Within DFT-PBEsol, Sr2HfTiO6 (space group Amm2, orthorhombic) (input structure: Amm2 (No. 38)) (remark: without LO-TO splitting) is found to have a top zone-centre optical mode of 778 1/cm.
rubidium tin tribromide (space group Pm-3m, cubic) (biaxially strained by +0.5% in the (111) plane) was studied in DFT-PBE (remark: without LO-TO splitting), where its top zone-centre optical mode equals 39 1/cm.
Within DFT (LDA), aluminium diboride (space group P6/mmm, hexagonal) (biaxially strained by +2.25% in the (10-10) plane) (remark: without LO-TO splitting) is found to have a top zone-centre optical mode of 992 1/cm. Experimentally, unstrained AlB2 (hexagonal AlB2-type, P6/mmm) has a highest zone-centre phonon of 980 cm⁻¹ (Raman scattering).
Within rev-vdW-DF2, β-SnSe (space group Cmcm) (+1% biaxial strain in the (010) plane) (remark: without LO-TO splitting) is found to have a top zone-centre optical mode of 162 1/cm.
Within SevenNet-l3i5 (machine-learned potential), iron monoaluminide (space group Pm-3m, cubic) (remark: without LO-TO splitting) is found to have a top zone-centre optical mode of 338 1/cm.
GeSi5 (space group P2/m) (at 3 GPa) was studied in DFT-r2SCAN (remark: without LO-TO splitting), where its top zone-centre optical mode equals 528 1/cm.
Within EAM (force field), AuCu6 (space group R-3m, rhombohedral) (remark: without LO-TO splitting) is found to have a top zone-centre optical mode of 263 1/cm.
HfZr3S8 (space group P-4m2) was studied in vdW-DF (remark: without LO-TO splitting), where its top zone-centre optical mode equals 370 1/cm.
Within PET-OMat-S (machine-learned potential), a sheet of TaSe2 (remark: without LO-TO splitting) is found to have a top zone-centre optical mode of 249 1/cm.
Within SevenNet-l3i5 (machine-learned potential), HfTiN2 (space group P-6m2, hexagonal) (remark: without LO-TO splitting) is found to have a top zone-centre optical mode of 739 1/cm.
Within PET-OMAD-S (machine-learned potential), ZnTiIr2 (space group Fm-3m, cubic) (biaxially strained by -1.6% in the (111) plane) (remark: without LO-TO splitting) is found to have a top zone-centre optical mode of 265 1/cm.
tungstic oxide (space group Pm-3m, cubic) (+1% equibiaxial strain in (001), other strain components zero) was studied in DFT-PBE (remark: without LO-TO splitting), where its top zone-centre optical mode equals 561 1/cm.
Fe3Al (space group Fm-3m) was studied in MEAM (force field) (remark: without LO-TO splitting), where its top zone-centre optical mode equals 339 1/cm.
Within DFT-PBEsol, lithium tungsten oxide (space group Fd-3m, cubic) (+2.4% equibiaxial strain in (001), other strain components zero) (remark: without LO-TO splitting) is found to have a top zone-centre optical mode of 912 1/cm.
Within rigid-ion Morse (force field), GeSi2O6 (space group C2, monoclinic) (+1.5% [010]/[100] shear strain) (remark: without LO-TO splitting) is found to have a top zone-centre optical mode of 1049 1/cm.
WMoS2Se2 (space group Pm, monoclinic) was studied in GFN1-xTB (tight binding) (remark: without LO-TO splitting), where its top zone-centre optical mode equals 394 1/cm.
In2TeSe (space group P63mc, hexagonal) was studied in PET-OMAD-S+D3(BJ) (machine-learned potential) (remark: without LO-TO splitting), where its top zone-centre optical mode equals 216 1/cm.
SrTiSi2 (space group Pmc21, orthorhombic) was studied in PET-OMAD-S (machine-learned potential) (remark: without LO-TO splitting), where its top zone-centre optical mode equals 416 1/cm.
GaB3N2P2 (space group Imm2, orthorhombic) was studied in PBE+D3(BJ) (remark: without LO-TO splitting), where its top zone-centre optical mode equals 1208 1/cm.
Within MACE-MPA-0 (machine-learned potential), Cu2InGaO4 (space group P-3m1) (-1.2% biaxial strain in the (0001) plane) (remark: without LO-TO splitting) is found to have a top zone-centre optical mode of 660 1/cm.
rhombohedral germanium monotelluride (biaxially strained by -2.4% in the (10-10) plane) was studied in DFT-r2SCAN (remark: without LO-TO splitting), where its top zone-centre optical mode equals 163 1/cm. Experiment gives unstrained GeTe (rhombohedral, R3m) a highest zone-centre phonon of 122 cm⁻¹ (A1 mode, Raman).
A 2D form of tantalum(IV) sulfide was studied in PET-OMat-S (machine-learned potential) (remark: without LO-TO splitting), where its top zone-centre optical mode equals 365 1/cm.
Within SevenNet-0+D3(BJ) (machine-learned potential), ferroelectric LiNbO3 (space group R3c) (at 3 GPa) (remark: without LO-TO splitting) is found to have a top zone-centre optical mode of 858 1/cm. Experiment gives LiNbO3 (R-3) at ambient pressure a highest zone-centre phonon of 738 cm⁻¹ (powder, Raman scattering).
In6AlP3Sb4 (space group R3m, rhombohedral) (under an applied pressure of 0.5 GPa) was studied in DFT-PBEsol (remark: without LO-TO splitting), where its top zone-centre optical mode equals 319 1/cm.